Computed values

CHGNet 0.3.0 (machine-learned potential) gives cubic potassium cadmium iodide (KCdI₃) (Pm3̄m) (pressurized to 8 GPa) (remark: without LO-TO splitting) a maximum zone-center phonon frequency (no LO-TO splitting) of 191 1/cm.
PET-OMat-S+D3(BJ) (machine-learned potential) gives trigonal ordered SnS₁.₅Se₀.₅ (P3m1) (+1.5% (112̄0) biaxial strain) an energy relative to the unstrained structure of 2.287 meV per atom and an average in-plane normal stress (+ tensile, − compressive) of 1.014 GPa.
PBEsol predicts that hexagonal manganese vanadium carbide (MnVC₂) (P6̄m2) (uniaxial [0001] strain of -2%) has an a-axis lattice constant of 2.700 Å, a lattice parameter c of 5.178 Å, a mass density of 6.599 g/cc, a mean nearest-neighbour (NN) spacing of 2.000 Å, a d_min(Mn–first shell) of 1.974 Å and a longest Mn bond length in the first coordination shell of 1.974 Å.
WC predicts that ε-FeSi (P213) (+1% biaxial strain in the (111) plane, other dimensions held) (remark: doubtful: the gap is so narrow that the bands may be crossed or inverted) has a computed E_g of 0.1 eV. In the lab, unstrained FeSi (cubic B20, P213) shows a band gap of 0.07 eV (single crystal, infrared reflectivity).
PBE gives a sheet of VSnSe4 (+1% uniaxial strain in its plane, at right angles to a shortest lattice vector) (remark: doubtful) a net magnetic moment μ of 0.1 μ_B/atom.
PBE+D3(BJ) predicts that V2Pt3SSe9 (P3m1) has an average DOS within approximately ±0.4 eV of the Fermi level of 0.479 states/eV per atom, a spin polarisation near the Fermi level of 63.51 % and a maximum local spin moment of 1.409 μ_B.
PBEsol predicts that β-brass (CuZn) (Pm-3m) (remark: doubtful) has a shear modulus (VRH average) of 38.23 GPa, an aggregate Young's modulus Y (VRH) of 104.9 GPa, a single-crystal elastic constant C11 of 145.4 GPa and a Poisson's ratio (Hill) of 0.372. In the lab, CuZn (Pm-3m) shows a shear modulus of 36.9 GPa (298 K, Hill average of single-crystal elastic constants, ultrasonic), a C11 of 129.1 GPa (single crystal) and a Poisson's ratio of 0.356 (298 K, adiabatic, Hill average of single-crystal elastic constants, ultrasonic). In the lab, CuZn (bcc) shows a Young's modulus of 98.067 GPa (polycrystal).
PW91 predicts that hexagonal Ta-Sn compound Ta₃Sn (P6₃/mmc) has an average DOS within approximately ±0.2 eV of the Fermi level of 1.093 states/eV per atom.